DFT results

compound, space group, system, functional, calculated band gap [eV], experiment
carbon dioxide, "P3_121, #152", external pressure of 4 GPa, PBE0@PBE, 9.4, -
Bi2Sb2S3Te3, Cm, -, HSE06@PBE, 1.0, -
TaWS2Se2, "P-6m2, #187", -, WC, 0.0, -
AgCuNiSn, "F-43m, #216", "(001) biaxial strain, ε = +1.5%", PW91, 0.0, -
AlGa3O6, Cm, -, HSE06@PBE, 4.5, "Al0.5Ga1.5O3 (alloy, monoclinic beta, C2/m): band gap = 5.15 eV (film, XPS energy loss onset)"
one-dimensional long-period superstructure PdCu3, "P4/mmm, #123", external pressure of 1.5 GPa, vdW-DF-C09, 0.0, "PdCu3 (Fm-3m) at ambient pressure: band gap = 0 eV (a metal, no gap)"
ScPbPBr2, "P-6m2, #187", -, GW (G0W0 from PBE), 1.6, -
Ge2Pb5C5, "P3m1, #156", external pressure of 1 GPa, PBEsol, 0.0, -